With SCAN, we obtain for trigonal lithium hexafluorozirconate an atomic volume of 10.8 A^3/atom. Experimentally, Li2ZrF6 (P-31m) has a volume of 11.09 Å³/atom (diffraction).

With rVV10, we obtain for monoclinic CoGe2N2S2 [C2/m] (at 2 GPa) an atomic volume of 13.8 A^3/atom.

Calculations on hexagonal NaNbO2 [P6_3/mmc] with r2SCAN yield an atomic volume of 10.9 A^3/atom. As measured, it has a volume of 11.01 Å³/atom (diffraction).

Calculations on AgAuAl2Se4 [I-4] with PBEsol yield an atomic volume of 23.9 A^3/atom.